Simulation summary

Calculations on Sr₂NbMoO₆ (P2₁/c) with HSE yield a formation energy from the elements of -2.74 eV/atom.
Calculations on Sr2YSnN3 (P21/m) with PET-MAD, harmonic, on a structure that the potential relaxed and DFT didn't yield a lowest Γ-point optical phonon frequency from a machine-learned potential (negative if imaginary) of 78 cm⁻¹, a highest zone-centre mode wavenumber from an ML force field neglecting LO/TO splitting of 595 cm⁻¹, a minimum phonon frequency over cell-doubling q-points with a machine-learned interatomic potential (negative values denote imaginary frequencies) of 32 cm⁻¹, a most negative phonon frequency (MLIP, 0 if no imaginary modes) of 0 cm⁻¹, an upper limit of the phonon spectrum predicted by an ML potential of 595 cm⁻¹ and a mean phonon frequency ⟨ω⟩ (MLIP) of 249 cm⁻¹.
With r²SCAN, we obtain for Mn3Fe2SiC (Fd-3m) a rigidity modulus of 97 GPa and a Young's modulus of elasticity of 228 GPa.
With r2SCAN+U, we obtain for NiSc2O5 (C2/m) a volume of 10.7 Å³/atom.
Calculations on Nb₄Fe₃Ge (Im-3m) with r²SCAN (remark: the magnetic order is undecided) yield a net spin moment of 0.00 μ_B/atom.
With r²SCAN, we obtain for ScCr₂Si₂ (I4/mmm) a maximum local magnetic moment of 2.65 μ_B, a magnetic polarization J of 0.00 T, an abs(P(EF)) of 0.00 % and an energy gain of the FM state over the most stable alternative spin configuration of -397 meV per magnetic atom.
Calculations on Ag₂GeMo₂S₃ (Pm) with r2SCAN+rVV10 yield a density of 6.64 g/cm³, an energy above the convex hull of competing phases of 181 meV/atom, a cohesive energy of 4.36 eV/atom and a density of states at the Fermi energy of 0.12 per eV per atom.
Calculations on Cr₂TiO₆ (P4₂/mnm) with r2SCAN+U yield a density of 4.66 g/cm³, an energy above the convex hull of competing phases of 51 meV/atom and a density of states at the Fermi energy of 0.19 per eV per atom.
With the learned potential PET-MAD, at its own relaxed structure and not DFT's, we obtain for ZrSi₂N₄ (Cc) a MLIP-relaxed volume of 12.20 Å³/atom, a MLFF-predicted E_form after MLFF relaxation of -1.349 eV/atom and a machine-learned force field energy above the hull of competing phases at MLFF-optimised geometries of 106 meV/atom.
With r2SCAN+rVV10, we obtain for ScAl₄Bi₄ (P2₁/c) a net spin moment of 0.00 μ_B/atom.
Experiment gives Lu2CdS4 (Fd-3m) a volume of 23.41 Å³/atom (diffraction). With r²SCAN, we obtain for Lu2CdS4 (I-42d) a volume of 23.0 Å³/atom.
With r²SCAN, we obtain for the (0001) Ca₃Ni₅ surface (P6₃/mmc) a surface formation energy of 0.91 J m-2.